Calculated properties

W2SiGe [P2/m, #10] / DFT-PBEsol / density: 13.11 g/cm³ / mean distance to the nearest neighbour: 2.557 Å / lattice constant a: 2.802 Å / lattice constant b: 4.004 Å / lattice constant c: 5.356 Å / β of the conventional cell: 99.05 °
RhTi2 [I4/mmm, #139], -1.2% biaxial strain in the (001) plane / DFT-PBEsol / lowest optical phonon at the zone centre (negative if imaginary): 181.5 cm⁻¹
La2CuAg [R3m] / vdW-DF / density of states within about 0.2 eV of the Fermi level: 1.401 states/eV per atom / mean Fermi velocity: 1.766 10⁵ m/s
Al2W3Ti3C4 [P3m1, #156] / DFT-r2SCAN / density: 9.060 g/cm³ / mean distance to the nearest neighbour: 2.225 Å / lattice constant a: 3.003 Å / lattice constant c: 18.70 Å / mean distance from the W site to its 3 nearest neighbours: 2.117 Å
CuAg [Pmma, #51] / DFT-PBEsol / phonon-limited resistivity at 300 K: 2.8 μΩ cm
W2SnSe6 [C2/m, #12] / r2SCAN+rVV10 / lowest optical phonon at the zone centre (negative if imaginary): 60.98 cm⁻¹
La2AsTe [R-3m, #166], +1% biaxial strain in the (11-20) plane / vdW-DF3-opt1 / density of states within about 0.2 eV of the Fermi level: 0.431 states/eV per atom / mean Fermi velocity: 5.591 10⁵ m/s / energy relative to the unstrained cell: 2.221 meV/atom / mean in-plane stress, positive in tension: 1.157 GPa
gallium orthoniobate (GaNbO4) [I-4, #82], on the lattice of GaVO4 / DFT-PBEsol / mean distance to the nearest neighbour: 1.820 Å / mean distance from the Nb site to its 4 nearest neighbours: 1.835 Å
Cu3Pd [I4/mmm, #139] / DFT-r2SCAN / phonon-limited resistivity at 300 K: 2.2 μΩ cm
AlSc3Mg2O8 [R-3m, #166] / DFT-PBEsol / shear modulus (Hill average): 78.65 GPa / Young's modulus (Hill average): 202.5 GPa / elastic constant C11: 281.7 GPa / elastic constant C12: 109.8 GPa / elastic constant C13: 90.10 GPa
ZrLiNaF6 [P312, #149] / LDA (VWN) (remark: doubtful) / hole mass (harmonic mean over directions): 6.506 m_e
Na3Sr3AsSb2 [P-62m], at 3 GPa / DFT-HSE06 / theoretical band gap: 1.75 eV
Cd3Ca2Se4Te [Cm, #8], +2.25% uniaxial strain along [100] / DFT-PBEsol / volume: 24.9 Å³/atom
NKN (KNaNb2O6) [Pm, #6] / DFT (LDA) / mean electronic relative permittivity: 5.339 / long-wavelength refractive index (mean over directions): 2.311; vs observed: KNaNb2O6 (alloy, Amm2): electronic permittivity 4.8 (99% dense, 295 K, oscillator fit to infrared reflectivity and THz spectra); Na0.5K0.5NbO3 (alloy, Amm2): refractive index 2.247 (film, at 670 nm, in the basal plane, 298 K, waveguide refractometry)
InCd2CuSe4 [Cm, #8], -1% biaxial strain in the (010) plane / DFT-r2SCAN / longest distance from Cd to its first shell of neighbours: 2.675 Å / strain normal to the (010) plane: 1.010 %
Zn4Cd2S5Se [R3m, #160] / DFT-HSE06 / lattice constant a: 3.969 Å / lattice constant c: 58.78 Å / density: 4.509 g/cm³ / mean distance to the nearest neighbour: 2.383 Å